Simulation summary

AM05 predicts that ScAlN$_2$ in R$\bar{3}$m has a formation energy from the elements of -1.78 eV per atom. r2SCAN gives ferroelectric lithium metatantalate (started as R3c) (remark: doubtful: it includes the strain energy of another functional's geometry) a formation energy from the elements of -2.93 eV per atom. In experiments on it, the formation enthalpy is -1416 kJ/mol (rhombohedral, powder, 298 K, oxide melt solution calorimetry with thermochemical cycle).